When tellurium (space group No. 51) is calculated with DFT-r2SCAN, the mean atomic volume is 32.8 Å^3/atom. Experiment gives Te (P3221) a volume of 33.77 Å³/atom (diffraction).